Simulation summary

compound & space group & system & theory & atomic volume [Å³/atom] & experimental value \\
\hline
monoclinic HfTiO$_{4}$ (hafnium titanate) & C2/m & - & r2SCAN & 13.1 & - \\
orthorhombic W$_{2}$SSe$_{3}$ & Pmn2$_{1}$ & - & PET-OMat-S+D3(BJ) (machine-learned potential) & 19.4 & - \\
hexagonal IrCu & P-6m2 & - & PBE & 13.6 & - \\
tetragonal CuS (copper(II) sulfide) & P4$_{2}$/mmc & - & r2SCAN & 17.8 & CuS (P63/mmc): volume 16.97 Å³/atom (diffraction) \\
monoclinic HfZrGe$_{2}$O$_{8}$ & P2 & - & r2SCAN & 10.7 & - \\
monoclinic Fe$_{2}$Co$_{3}$PtNi$_{6}$ & Pm & - & SevenNet-0 (machine-learned potential) & 11.3 & - \\
tetragonal ZnSe (zinc selenide) & P4/nmm & (001)-plane biaxial strain: -1.5% & revPBE+D3(BJ) & 20.3 & unstrained ZnSe (F-43m): volume 22.76 Å³/atom (diffraction) \\
tetragonal AuBiZr$_{2}$O$_{6}$ & P4/mmm & at 1.5 GPa & PBEsol & 13.5 & - \\